Simulation summary

DFT (LDA) predicts that α-PbO in P4/nmm (-1.5% biaxial strain in the (001) plane) has a V/N of 18.6 Å^3/atom. In the lab, unstrained PbO (P4/nmm) shows a volume of 19.63 Å³/atom (78 K, diffraction). PET-OMat-S (machine-learned potential) gives HMnO2 in P2_1/c a V/N of 9.0 Å^3/atom. Experiment gives HMnO2 (Pnma) a volume of 8.72 Å³/atom (diffraction). PBE+D4 gives zinc-blende InSb in F-43m a V/N of 35.3 Å^3/atom. Experimentally, InSb (F-43m) has a volume of 33.85 Å³/atom (diffraction). DFT-PBEsol gives ordered In0.5Ga0.5AlO3 in R3 (-3.6% biaxial strain in the (10-10) plane) a V/N of 9.4 Å^3/atom. PBE+D3(BJ) predicts that AlB3As4 in Imm2 has a V/N of 19.0 Å^3/atom. MACE-MPA-0 (machine-learned potential) predicts that RuCoCdAl in P4mm has a V/N of 14.6 Å^3/atom. MS2 predicts that TiNbCAl in R3m has a V/N of 14.2 Å^3/atom. DFT-r2SCAN gives ordered Ge0.75Si0.25 in P-4m2 a V/N of 22.1 Å^3/atom. DFT (LDA) predicts that GaAlBN3 in Cm has a V/N of 9.1 Å^3/atom. DFT-r2SCAN predicts that MgSiN2 in R3m has a V/N of 10.8 Å^3/atom. PET-OMAD-S (machine-learned potential) gives monoclinic WO3 in P2_1/c (-1% uniaxial strain along [100]) a V/N of 13.7 Å^3/atom. When unstrained WO3 (P21/c) is measured, the volume is 13.22 Å³/atom (diffraction). DFT-PBE predicts that ordered NiPdSi1.5Ge0.5 in Pm has a V/N of 14.1 Å^3/atom.